Mg10GeBi (No. 5), at 3 GPa | DFT-PBEsol | calculated bandgap energy: 0.0 eV
Sr3Fe2O5 (No. 71), +1% biaxial strain in the (001) plane | DFT-PBEsol | unit-cell edge length a: 3.582 Å | b: 3.823 Å | c-axis lattice parameter: 19.91 Å | ρ_calc: 5.535 g/cc | average distance from each atom to its closest neighbor: 2.086 Å | minimum first-shell distance around Fe: 1.882 Å; vs observed: Sr3Fe2O5 (Immm): a = 3.517, b = 3.954, c = 20.917 Å (synchrotron powder X-ray diffraction, on the paper's own axes)
α-zirconium | ADP (force field) (remark: without LO-TO splitting) | highest phonon wavenumber at q = 0 (without LO–TO splitting): 181 1/cm
OsSbS (No. 14), +1.5% uniaxial strain along [100] | SevenNet-l3i5 (machine-learned potential) | energy difference ΔE with respect to the unstrained lattice: 1.461 meV per atom | longitudinal stress in uniaxial tension (+) or compression (−): 1.651 GPa